Calculated properties

Task: estimate the DFT (r2SCAN) result for CsLu2F7 (Cmmm).
Answer: calculated minimum direct band gap 6.91 eV

Q: What does DFT (r2SCAN) give for Pb2K2O3 (I2_13)?
A: The volume is 21.6 Å3/atom.
Measurements on it find a volume of 21.31 Å³/atom (diffraction).

Task: estimate the an optimally tuned hybrid with spin-orbit coupling result for HgPbCs2F6 (Fm-3m).
Answer: calculated band-gap energy 4.96 eV

Q: What does r2SCAN+U fit to orders give for Fe2Sr3SiO8 (Pmc2_1) (transition: Néel)?
A: The Néel temperature in the mean-field approximation from a fit to the energies of magnetic configurations is 1126 K, the θCW (fit to energies of magnetic configurations) is -1339 K, the spin-wave bandwidth (total-energy mapping method) is 116 meV and the magnon velocity from energy mapping is 39.8 km/s.